Simulation summary

La2CoAg in P21/m by HSE06 → density of states within about 0.2 eV of the Fermi level 0.547 states/eV per atom
YLa4Mg3 in P4/mmm, (110) surface, 10.9 Å film by HSE06 → work function 2.92 eV
LaPd2Ga2 in P4/nmm, (100) surface, 6.6 Å film by r²SCAN → surface energy 1.15 J/m2
ordered Hf0.5Ti0.5Br3 in P-31m by MS-PBEl (remark: doubtful) → largest spin moment on one atom 0.929 μB
WMgO4 in C2/c, isolated sheet, 2 layers by PET-OMat-S+D3(BJ) (machine-learned potential) → cleavage energy 0.41 J/m2
Ir6ZrHf2Sc3 in Cmmm by LDA → calculated band gap 0.00 eV
ZrZn2F8 in C2/m, (001) surface, 12.8 Å film by PET-MAD-S 1.6 (machine-learned potential) → surface energy 0.18 J/m2
BiCu in Pmma, isolated sheet, 2 layers by HSE06+D3(BJ) (remark: doubtful) → work function 4.01 eV
Nb2Mo3N5 in P-6m2 by HSE06 → density of states within about 0.4 eV of the Fermi level 0.362 states/eV per atom
AlAu2Mn in P4/mmm, Re_Mn, 1 in 8 by PBEsol (remark: not the ground state) → density of states within about 0.4 eV of the Fermi level 0.581 states/eV per atom, spin polarisation near the Fermi level -36.21 %, net spin moment of the cell 23.9 μB, largest spin moment on one atom 3.647 μB
CuRh3Sc4 in P4/mmm, (110) surface, 4.5 Å film by SevenNet-l3i5 (machine-learned potential) → surface energy 1.14 J/m2
Ru3NbTaTi in P4mm by PET-MAD-S 1.6 (machine-learned potential) → lowest optical phonon at the zone centre (negative if imaginary) 78.59 cm⁻¹
CoPt in I41/amd by PBEsol → volume 13.0 Å³/atom; vs observed: CoPt (P4/mmm): volume 13.34 Å³/atom (diffraction)
Co2Ni2InSb in P-6m2, (11-20) surface, 6.4 Å film by r²SCAN (remark: not the ground state) → calculated band gap 0.00 eV
AuCu3La2As4 in P-4m2, V_La^{0}, 40-atom cell by PBEsol → mean outward shift of the defect site's first shell of neighbours -0.030 Å, largest shift of a host atom 0.168 Å
ZnFe2Ba3O9 in P-3m1 by vdW-DF2 → net magnetic moment 0.41 μB/atom
BiSn2Ga2 in P4/mbm, (100) surface, 8.6 Å film by PBEsol → work function 4.27 eV
Ga2MnWO8 in Cmmm, (010) surface, 10.0 Å film by PBEsol → largest spin moment on one atom 2.510 μB
Ir2HfY in P4/mmm, Na_Hf, 1 in 8 by PBEsol → substitution energy 2.57 eV
FeNaCs2Cl6 double perovskite, (110) surface, 10.9 Å film by PBEsol → largest spin moment on one atom 3.894 μB
ZnMgSeTe in R3m by HSE06 → calculated widest gap near the Fermi level 2.501 eV, calculated gap between filled and empty levels 2.501 eV
CuBaAs in P63/mmc, V_Ba^{0}, 24-atom cell by SG4 (remark: doubtful) → density of states within about 0.4 eV of the Fermi level 0.368 states/eV per atom
SiSbS3 in R-3 by HSEsol → median energy of the optical transitions 4.221 eV
ZrIrAs in P-6m2, (11-20) surface, 8.7 Å film by r²SCAN → surface energy 1.76 J/m2